crystal; symmetry; system; functional; remark; result; expt.
orthorhombic LaPbGe; Cmcm; (131) slab; r2SCAN; -; surface energy 0.7 J/m²; -
trigonal Sr6Mg2Sb2Te5; P-3m1; (01-15) slab; r2SCAN+rVV10; -; surface energy 0.6 J/m²; -
orthorhombic Ca2AgIO6; Pnnm; (011) slab; r2SCAN; may be polar; surface energy 1.0 J/m²; -
monoclinic strontium calcium orthosilicate; P21/c; -; PBEsol, at the ground state's structure; -; estimated depth of Ce³⁺'s 5d level below the conduction band 0.47 eV; -
rhombohedral BaThSbS; R3m; -; r2SCAN+rVV10; -; net moment 0.0 μB per atom; -
Ta2C3; I-43d; -; r2SCAN; -; net moment 0.0 μB per atom; -
cubic MgHf7O6N6; Pa-3; -; r2SCAN; -; energy of formation -2.7 eV per atom; -
NaLaSb2O7; Imma; (011) surface; r2SCAN; -; surface energy 1.4 J/m²; -
rhombohedral Al3O3N; R-3m; (01-12) slab; r2SCAN; may be polar; surface energy 2.0 J/m²; -
rhombohedral LiHf3N4; R-3m; -; r2SCAN; -; energy of formation -1.7 eV per atom; -
monoclinic Y7Sc4AlN12; Pm; -; r2SCANh; -; calculated band gap 1.4 eV; -
orthorhombic Ni5Pt3; Immm; -; r2SCAN; -; "shear modulus 94 GPa; Young's modulus 248 GPa"; -
tetragonal Sc2AgZn; P4/mmm; (102) slab; r2SCAN; -; work function 3.8 eV; -
tetragonal K2PbHgTe4; I-42m; -; r2SCAN+rVV10; -; energy of formation -0.6 eV per atom; -
rhombohedral Ga2GeTe4; R-3m; (0001) slab; r2SCAN+rVV10; -; surface energy 0.1 J/m²; -
tetragonal Ti5Ge4; P41212; -; r2SCAN; -; volume 16 Å³ per atom; -
orthorhombic Rb2CaSnO4; Pnnm; (100) slab; r2SCAN+rVV10; -; "semilocal electron affinity -1.62 eV; semilocal ionisation energy 1.34 eV"; -
trigonal boron monoselenide; P-3m1; -; HSE06; -; calculated band gap 2.7 eV; -
triclinic TlBi7Ga15IrO36; P1; -; r2SCANh; -; calculated band gap 1.2 eV; -
orthorhombic LiZn2InSeS3; Pmn21; (110) slab; band alignment in G0W0 (on r2SCAN's bands); -; "ionisation energy by G0W0 at the most stable face 7.15 eV; electron affinity by G0W0 3.72 eV"; -
rhombohedral lithium indate; R-3m; -; HSE06; -; volume 11 Å³ per atom; -
monoclinic B15AsN16; C2/m; -; HSE06+D3; -; calculated band gap 4.5 eV; -
LiTbSe2; R-3m; -; DD-r2SCANH; 4f levels left out; calculated band gap 2.8 eV; -
monoclinic tantalum triselenide; P21/m; -; optB86b-vdW; -; energy of formation -0.7 eV per atom; -
monoclinic RbNa5Ba3O6; P21/m; -; PBE0; -; calculated band gap 2.9 eV; -
monoclinic LaTiClF6; P21/m; -; r2SCAN; -; bulk modulus 71 GPa; -
monoclinic Co2NiPt3; P21/m; -; r2SCAN; -; net moment 1.0 μB per atom; -
trigonal CsLuSc2Zr2N6; P-3m1; -; r2SCAN; -; "density 6.66 g/cm³; energy above competing phases 27 meV/atom; cohesive energy 6.20 eV/atom"; -
monoclinic La4Si2PO8Cl; P21/m; -; HSE06; -; "calculated least direct gap 3.21 eV; calculated band gap with spin-orbit coupling 3.22 eV"; -
2H-gallium monophosphide; -; -; HSE06; -; calculated band gap 2.2 eV; GaP (P63mc): band gap = 2.19 eV (nanostructure, film, 10 K, photoluminescence excitation)
tetragonal Sc4TaGe3; I4/mcm; -; PBEsol; -; volume 18 Å³ per atom; -
tetragonal ZrTaSi; I4/mmm; (001) slab; r2SCAN; -; surface energy 1.9 J/m²; -